Calculated properties

formula & space group & system & experimental value & theory & theoretical energy band gap [eV] \\
\hline
Cr5Ge & Cmmm, #65 & - & - & HSE06 & 0.00 \\
wolframite-type MgMoO4 & P2/c & - & MgMoO4 (C2/m): optical gap 4.97 eV (the energy at which the edge's Urbach tails converge, from 100 to 500 K, by optical absorption, on a single crystal) & SCAN+rVV10 & 2.86 \\
BaSrC4 & Cm, #8 & 1 + 1 superlattice & - & HSE06 & 3.44 \\
Cu4SnGeS2Te4 & Pmn21 & 2 + 2 superlattice & - & HSE06 & 0.00 \\
MnFeNi4GaSi & P4mm, #99 & 2 + 2 superlattice & - & HSE06 & 0.00 \\
Mg4NiPdAl2 & P-3m1, #164 & 2 + 2 superlattice & - & HSE06 & 0.00 \\
FeNiZn4CdAg & Pmmm, #47 & 1 + 1 superlattice & - & LDA & 0.00 \\
MnCoSi & P63/mmc & - & - & r2SCAN & 0.00 \\